{"compound": "calcium pyrotantalate (Ca2Ta2O7)", "space_group": "C2/m, monoclinic", "system": "(110) face, 5.4 Å film", "method": "r2SCAN meta-GGA", "surface formation energy [J m-2]": 0.89}
{"compound": "niobium manganese arsenide NbMnAs", "space_group": "P-62m, hexagonal", "system": "(10-10) face, 11.1 Å film", "method": "r2SCAN meta-GGA", "remark": "not the ground state", "D(E) averaged from about 0.2 eV below to about 0.2 eV above EF [states/eV per atom]": 0.592, "spin polarization near the Fermi level [%]": 4.09, "largest atomic spin magnetic moment [Bohr magnetons]": 4.165}
{"compound": "SnZrCl6", "space_group": "R-3", "system": "Al substituting for Sn, 1 in 4", "method": "DFT-LDA", "remark": "doubtful", "total spin magnetic moment of the cell [Bohr magnetons]": 0.003, "largest atomic spin magnetic moment [Bohr magnetons]": 0.000}
{"compound": "ZrPt3S2Se6", "space_group": "P3m1, trigonal", "system": "neutral S-on-Se antisite defect (SSe) (site 1 of 6), 36-atom cell, from the pure elements", "method": "PET-MAD-S 1.6 (machine-learned potential)", "remark": "doubtful: it includes the strain energy of another functional's geometry", "E_f [eV]": -0.05}
{"compound": "barium hexafluoroplumbate (BaPbF6)", "space_group": "R-3, rhombohedral", "system": "(11-20) face, 3.7 Å film", "method": "r2SCAN meta-GGA", "surface formation energy [J m-2]": 0.30}
{"compound": "La-In compound La2In", "space_group": "Pnma, orthorhombic", "method": "HSEsol", "D(E) averaged from about 0.4 eV below to about 0.4 eV above EF [states/eV per atom]": 0.892}
{"compound": "scandium oxyorthosilicate (Sc2SiO5)", "space_group": "I4_1/amd, tetragonal", "system": "neutral Si monovacancy (VSi), 32-atom cell", "method": "DFT (PBEsol)", "total spin magnetic moment of the cell [Bohr magnetons]": 3.999, "largest atomic spin magnetic moment [Bohr magnetons]": 0.616}
{"compound": "cesium nickel chloride Cs2NiCl5", "space_group": "I4mm, tetragonal", "system": "neutral Cs monovacancy (VCs), 32-atom cell", "method": "optB86b-vdW", "total spin magnetic moment of the cell [Bohr magnetons]": 3.001, "largest atomic spin magnetic moment [Bohr magnetons]": 0.553}
{"compound": "AcZn2PN4", "space_group": "I-42m, tetragonal", "system": "neutral N monovacancy (VN), 32-atom cell, from the pure elements", "method": "DFT (PBEsol)", "E_f [eV]": 3.27}
{"compound": "CrB-type YGe", "space_group": "Cmcm", "method": "PET-OMat-S (machine-learned potential)", "enthalpy of formation [eV per atom]": -0.90}
{"compound": "L10 VIr", "space_group": "P4/mmm", "system": "Ta substituting for V, 1 in 16", "method": "DFT (PBEsol)", "ΔE_sub [eV]": -0.18}
{"compound": "Nb4Se3S3", "space_group": "Pm, monoclinic", "method": "BEEF-vdW", "theoretical band gap [eV]": 0.00}
{"compound": "Ca-Pt-Pd compound Ca2PtPd", "space_group": "Fm-3m, cubic", "system": "(110) face, 4.9 Å film", "method": "HSEsol", "remark": "doubtful: it includes the strain energy of another functional's geometry", "surface formation energy [J m-2]": 0.80}
{"compound": "Ta-Fe-Rh-Zn compound TaFeRhZn", "space_group": "F-43m, cubic", "method": "MACE-MPA-0 (machine-learned potential)", "K0 [GPa]": 223}
{"compound": "magnesium mercury sulfide MgHg2S3", "space_group": "Cmc2_1, orthorhombic", "method": "SevenNet-0 (machine-learned potential)", "lowest q = 0 optical phonon frequency ν_opt (minus sign if imaginary) [cm⁻¹]": 27.71}
{"compound": "normal spinel magnesium aluminate", "system": "substitutional Ti on the Al site (TiAl), 1 in 16", "method": "HSE06 hybrid DFT", "theoretical largest energy gap near the Fermi level [eV]": 3.908, "theoretical E_LUMO − E_HOMO [eV]": 2.276, "total spin magnetic moment of the cell [Bohr magnetons]": 1, "largest atomic spin magnetic moment [Bohr magnetons]": 0.887}
{"compound": "akimotoite (magnesium metasilicate)", "space_group": "R-3, rhombohedral", "system": "substitutional Sn on the Si site (SnSi), 1 in 14", "expt.": "undoped MgSiO3 (enstatite, Pbca): band gap = 8.8 eV (300 K, normal-incidence specular reflectance)", "method": "optB88-vdW", "theoretical largest energy gap near the Fermi level [eV]": 5.513, "theoretical E_LUMO − E_HOMO [eV]": 5.513}
{"compound": "CaAuZnGa2", "space_group": "Imm2", "system": "neutral Ca-on-Ga antisite (4-fold site), 25-atom cell", "method": "r2SCAN meta-GGA", "D(E) averaged from about 0.4 eV below to about 0.4 eV above EF [states/eV per atom]": 0.374}
{"compound": "calcium cobalt antimonide CaCoSb2", "system": "film with its surfaces parallel to the (101) planes, about 8 Å thick (on the ordered crystal's own axes), with P for the outermost Sb", "method": "PBEsol+DMFT", "largest persistent d-electron local moment in the paramagnet [Bohr magnetons]": 0.387, "largest equal-time local magnetic moment of any d shell [Bohr magnetons]": 1.422, "mass enhancement m*/m": 1.514}
{"compound": "tungsten titanium vanadium oxide WTiV2O8", "space_group": "Cmmm, orthorhombic", "system": "substitutional Nb on the vanadium site (Nb_{V}), 1 in 4", "method": "optB86b-vdW", "D(E) averaged from about 0.4 eV below to about 0.4 eV above EF [states/eV per atom]": 0.471, "spin polarization near the Fermi level [%]": 53.19, "total spin magnetic moment of the cell [Bohr magnetons]": 7.008, "largest atomic spin magnetic moment [Bohr magnetons]": 1.891}
{"compound": "strontium scandium bismuth oxide Sr2ScBiO6", "space_group": "P2_1/c, monoclinic", "expt.": "a = 5.785, b = 5.785 Å (powder X-ray and electron diffraction, on the paper's own axes)", "method": "HSE06 hybrid DFT", "a [angstrom]": 5.766, "lattice parameter b [angstrom]": 5.812, "c-axis lattice parameter [angstrom]": 10.00, "ρ_calc [g/cm^3]": 6.369, "mean nearest-neighbour distance [angstrom]": 2.171, "β (conventional cell) [deg]": 125.2}
{"compound": "tin ditelluride (SnTe2)", "space_group": "Pa-3, cubic", "system": "(110) face, 7.9 Å film", "method": "DFT-LDA", "remark": "doubtful: the cells may differ in a second way, such as a distortion that only some of them made, so their differences needn't come from the stated change", "VBM depth below vacuum [eV]": 4.46}
{"compound": "manganese cobalt germanide MnCo2Ge", "space_group": "Fm-3m, cubic", "expt.": "ordered moment = 3.61 μB (for Mn, spin moment, neutron scattering)", "method": "WC", "D(E) averaged from about 0.4 eV below to about 0.4 eV above EF [states/eV per atom]": 0.401, "spin polarization near the Fermi level [%]": 61.17, "largest atomic spin magnetic moment [Bohr magnetons]": 2.915}
{"compound": "Al3PSb2", "space_group": "Pm", "system": "neutral Sb vacancy (site 1 of 4), 48-atom cell, from the pure elements", "method": "MACE-MPA-0 (machine-learned potential)", "E_f [eV]": 2.24}
{"compound": "scheelite-type strontium molybdate", "space_group": "I4_1/a, tetragonal", "system": "substitutional Sc on the Sr site (ScSr), 1 in 4", "method": "N12", "ΔE_sub [eV]": 1.61}
{"compound": "Pb2SeS", "space_group": "P4/mmm", "system": "As substituting for Se, under +0.75% of biaxial strain in the (001) plane, 1 in 8", "method": "DFT-LDA", "remark": "doubtful: it includes the strain energy of another functional's geometry", "ΔE_sub [eV]": 1.50}
{"compound": "MgSc2ZrO", "space_group": "P4/mmm", "method": "r²SCAN+SOC", "D(E) averaged from about 0.4 eV below to about 0.4 eV above EF [states/eV per atom]": 0.615}
{"compound": "titanium arsenide Ti2As", "space_group": "Pnma, orthorhombic", "system": "(001) face, 12.2 Å film", "method": "r²SCAN+SOC", "E_vac − EF [eV]": 4.02}
{"compound": "TaW3Mo2N6", "space_group": "Cm", "method": "r²SCAN+SOC", "D(E) averaged from about 0.4 eV below to about 0.4 eV above EF [states/eV per atom]": 0.476}
{"compound": "magnesium mercury selenide MgHgSe2", "space_group": "Pna2_1, orthorhombic", "system": "(100) face, 14.8 Å film", "method": "HSE06 hybrid DFT", "theoretical band gap [eV]": 2.03}
{"compound": "Au-Ag-In compound Au4Ag5In", "system": "film with its surfaces parallel to the (100) planes, about 7 Å thick (on the ordered crystal's own axes), with Pt for the outermost Ag", "method": "vdW-DF-C09", "remark": "doubtful", "D(E) averaged from about 0.2 eV below to about 0.2 eV above EF [states/eV per atom]": 0.272}
{"compound": "AlPSiS", "system": "neutral S-on-P antisite defect (SP) in a sheet, 48-atom cell", "method": "r²SCAN+D4", "remark": "doubtful", "total spin magnetic moment of the cell [Bohr magnetons]": 1}